According to PBEsol, Ba2CaYTe4 (space group P2/m) has a density of states within about 0.4 eV of the Fermi level of 0.304 states/eV per atom.
According to TM, TiPtAl5 (space group P4/mmm) has a density of states within about 0.4 eV of the Fermi level of 0.478 states/eV per atom.
At the r²SCAN level, spinel MgV2O4 (space group Fd-3m) (remark: not the ground state) shows a density of states within about 0.4 eV of the Fermi level of 0.513 states/eV per atom, a spin polarisation near the Fermi level of 99.55 % and a largest spin moment on one atom of 1.647 μB. As measured, it has an ordered moment of 0.47 μB (for V, the component along c, at a low temperature, by neutron diffraction, on a single crystal).
According to r²SCAN, an Au_Cu center (4-fold site) in Ba2MgCu3Sb4 (space group C222) (1 in 9) has a density of states within about 0.4 eV of the Fermi level of 0.144 states/eV per atom.
At the TPSS level, Ta2NbVW2Mo2 (space group Cmcm) shows a density of states within about 0.4 eV of the Fermi level of 0.772 states/eV per atom.
According to PBEsol, a Pb_Ta center (site 2 of 3) in ZrTaC2 (space group P3m1) (1 in 9) has a density of states within about 0.4 eV of the Fermi level of 0.281 states/eV per atom.
According to HSE06, a Pb_Sb center in La2Ni4SbAs3 (space group P-4m2) (1 in 4) has a density of states within about 0.4 eV of the Fermi level of 0.397 states/eV per atom.
According to HSE06, a Ga_B center in Mn2AlB2 MAB phase (1 in 10) (remark: doubtful: it relaxed to a cell whose proportions differ from the given one's by over 8%) has a density of states within about 0.4 eV of the Fermi level of 0.272 states/eV per atom, a spin polarisation near the Fermi level of 2.51 %, a net spin moment of the cell of 35.52 μB and a largest spin moment on one atom of 3.801 μB.
At the HSE06 level, an In_Si center in La2Ni2GeSi (space group P4mm) (1 in 4) shows a density of states within about 0.4 eV of the Fermi level of 0.529 states/eV per atom.
At the r²SCAN level, a Ru_Ir center in IrSn (space group P-3m1) (1 in 18) shows a density of states within about 0.4 eV of the Fermi level of 0.413 states/eV per atom.
According to r²SCAN, Pb substituting for Ag (site 1 of 2) in CoAg (space group P3m1) (1 in 18) has a density of states within about 0.4 eV of the Fermi level of 0.594 states/eV per atom, a spin polarisation near the Fermi level of -55.21 % and a largest spin moment on one atom of 2.146 μB.
According to HSE06, a sheet of GeSbTe3 has a density of states within about 0.4 eV of the Fermi level of 0.414 states/eV per atom.